r2SCAN run on Zr3O3N2 [Cmcm], neutral O vacancy finished: change of the net moment by a vacancy = 0.00 μB
r2SCAN with the RPA's correction run on Ti3B2N2 [R-3m], neutral V_B finished: energy of a vacancy of B with the RPA's correction = 2.52 eV
HSE06 run on Li7AlNb2O10 [P2/c] finished: computed band gap = 4.43 eV
RPBE run on Ba2Ti3TaAs4O2 (001) [Cmmm] finished: adsorption energy of O by RPBE = 0.18 eV
r2SCAN run on Fe3Co8Si5 [Pm-3m], H_i finished: change of the cell's net moment with one H atom added = -0.89 μB
PBEsol ΔSCF, scaled to measurement run on Sr2Si5N8 [Pnma] finished: estimated energy of Ce³⁺'s lowest 4f-5d absorption = 3.00 eV
HSE06 run on SrAcMgAsO6 [P4_2/mmc] finished: computed band gap = 4.74 eV
r2SCAN run on CsIr4Al3Ge [P4/nmm] finished: density = 10.60 g/cm³, energy above competing phases = 18 meV/atom, cohesive energy = 5.66 eV/atom, states at Fermi level = 0.21 per eV per atom
r2SCAN run on Cs3BiS4 [Pnma] finished: bulk modulus = 14 GPa
HSE06 run on CsCu2NbSe2S2 [P-4] finished: computed band gap = 2.68 eV
r2SCAN run on Y2ZrO5 [Cmcm] finished: formation energy = -3.81 eV/atom
r2SCAN run on Ba2Ti3VAs4O2 [Cmmm] finished: bulk modulus = 82 GPa
r2SCAN run on niobium indium carbide (Nb2InC) [R-3m] finished: shear modulus = 79 GPa, Young's modulus = 204 GPa
r2SCAN+rVV10 run on Li2Mg5BeIn2Te10 [P1] finished: computed band gap = 2.31 eV
r2SCAN run on CaSnO3 [R-3] finished: volume = 13.4 Å³/atom [experimental value: volume 13.29 Å³/atom (diffraction)]
r2SCAN run on Na3Ti8N12 [P-3m1] finished: density = 4.03 g/cm³, energy above competing phases = 79 meV/atom, cohesive energy = 5.71 eV/atom, states at Fermi level = 0.26 per eV per atom